DFT results

MoMn<sub>2</sub>Si (#225); mBEEF; volume per atom: 12 Å^3/atom
SrRh2B2N (I4/mmm); DFT (PBEsol); second-order elastic constant C<sub>33</sub>: 340.1 GPa; second-order elastic constant C<sub>44</sub>: 76.06 GPa; Hill-averaged Poisson ratio: 0.324; longitudinal acoustic velocity (polycrystalline average): 6.300 km/s; v<sub>t</sub> (polycrystal): 3.214 km/s; θ<sub>D</sub> from elastic constants: 464.1 K
Hf<sub>2</sub>CN<sub>4</sub> (#164); PET-OMat-S (machine-learned potential) (remark: without LO-TO splitting); highest phonon wavenumber at q = 0 (without LO–TO splitting): 2083 1/cm
Zn<sub>3</sub>CdIn<sub>2</sub>P<sub>2</sub>N<sub>8</sub> (#1); r2SCAN meta-GGA; static dielectric constant ε<sub>0</sub>: 11
WMo2Ta (P4/mmm); HSE06 hybrid DFT; DOS within ~0.2 eV of E<sub>F</sub>: 0.338 states/eV per atom; mean Fermi velocity ⟨v<sub>F</sub>⟩: 8.831 10⁵ m/s
WSSe (#187); GFN1-xTB (tight binding) (remark: doubtful: it relaxed to a cell whose proportions differ from the given one's by over 8%; without LO-TO splitting); highest phonon wavenumber at q = 0 (without LO–TO splitting): 439 1/cm; vs observed: WSSe (Janus 2H-type monolayer, P3m1): highest zone-centre phonon = 423 cm⁻¹ (monolayer, 10 K, Raman)
SrMgBeN<sub>2</sub> (#107); SCAN+rVV10; calculated smallest direct gap: 0.658 eV
BN (P-6m2), at 3 GPa; r2SCAN+rVV10; lowest Γ-point phonon frequency excluding acoustic modes (imaginary reported as negative): 73.10 1/cm
CaAl<sub>3</sub>Ge (#8); mBEEF; DOS within ~0.2 eV of E<sub>F</sub>: 0.451 states/eV per atom
Ag<sub>2</sub>CS<sub>3</sub> (#11); r2SCAN+D3(BJ); unit cell dimension a: 3.875 Å; lattice parameter b: 11.23 Å; lattice parameter c: 5.562 Å; ρ<sub>calc</sub>: 4.489 g/cc; average nearest-neighbor distance: 1.943 Å; lattice angle β of the conventional cell: 98.09 deg
ZnCd<sub>2</sub>STe<sub>2</sub> (#119); DFT (PBEsol); ΔE<sub>f</sub>: -0.4 eV atom⁻¹
Ti2MoNi (P4/mmm); DFT (PBEsol); ΔE<sub>f</sub>: -0.3 eV atom⁻¹
ScGaO<sub>3</sub> (#54); DFT (PBEsol); static dielectric constant ε<sub>0</sub>: 22
BaAuSn (#44); r2SCAN meta-GGA; e-ph coupling constant: 0.292; electron mean free path (EMFP) at 300 K: 13.00 nm
VCuPd2 (P4/mmm); RPA@r2SCAN (remark: doubtful: the cell and its end members may not have kept one structure); formation energy referenced to the P4/mmm phases of VCu<sub>3</sub> and VPd<sub>3</sub>: -108.7 meV per atom
BaAg<sub>2</sub>TiF<sub>8</sub> (#10), at p = 2 GPa; SevenNet-l3i5 (machine-learned potential); volume per atom: 16 Å^3/atom
Sn<sub>5</sub>SSe<sub>3</sub>Te (#160); DFT (PBEsol); bulk elastic modulus: 55 GPa
InAlSe<sub>2</sub> (#12); DFT-LDA; volume per atom: 27 Å^3/atom
HfPt<sub>2</sub>S<sub>5</sub>Se (#156); rev-vdW-DF2; ΔE<sub>f</sub>: -0.9 eV atom⁻¹
WMo<sub>2</sub> (#69), fixed NbMo<sub>2</sub> cell; PET-OMAD-S (machine-learned potential) (remark: without LO-TO splitting); highest phonon wavenumber at q = 0 (without LO–TO splitting): 219 1/cm
Re<sub>2</sub>Al (#139); MACE-MPA-0 (machine-learned potential); lowest Γ-point phonon frequency excluding acoustic modes (imaginary reported as negative): 112.2 1/cm
Ti3Al (I4/mmm); MEAM (force field); volume per atom: 17 Å^3/atom; vs observed: Ti3Al (P63/mmc): volume = 16.72 Å³/atom (300 K, diffraction)
Li<sub>2</sub>TaNb<sub>5</sub>O<sub>16</sub> (#1); r2SCAN meta-GGA (remark: without LO-TO splitting); highest phonon wavenumber at q = 0 (without LO–TO splitting): 894 1/cm
AuSbAs (P3m1); optB86b-vdW; DOS within ~0.2 eV of E<sub>F</sub>: 0.470 states/eV per atom
TiTaO<sub>4</sub> (#109); BEEF-vdW; total magnetic moment per atom: 0.2 μB/atom
Mo2Al2C (P63/mmc); rev-vdW-DF2; calculated electronic band gap: 0.0 eV
ScNbSn (#129); DFT (PBEsol); ΔE<sub>f</sub>: -0.5 eV atom⁻¹
Ca<sub>6</sub>Mg<sub>2</sub>C (#225); r2SCAN+D4 (remark: doubtful: it includes the strain energy of another functional's geometry); ΔE<sub>f</sub>: 0.0 eV atom⁻¹
Cd<sub>2</sub>SnZn<sub>2</sub>Te<sub>5</sub> (#44); r2SCAN+SOC; volume per atom: 34 Å^3/atom
YAu<sub>2</sub>Ge<sub>2</sub> (#139), fixed YPd<sub>2</sub>Ge<sub>2</sub> cell; DFT (PBEsol); lowest Γ-point phonon frequency excluding acoustic modes (imaginary reported as negative): 24.43 1/cm
RbLiGeF6 (P312); DFT (PBEsol); lowest Γ-point phonon frequency excluding acoustic modes (imaginary reported as negative): 64.44 1/cm; direction-averaged optical dielectric constant: 1.938; polarization-averaged long-wavelength refractive index: 1.392; Δn (n<sub>e</sub> − n<sub>o</sub>): -0.005
Au<sub>2</sub>Cu<sub>3</sub> (#139), at p = 6 GPa; WC; DOS within ~0.2 eV of E<sub>F</sub>: 0.288 states/eV per atom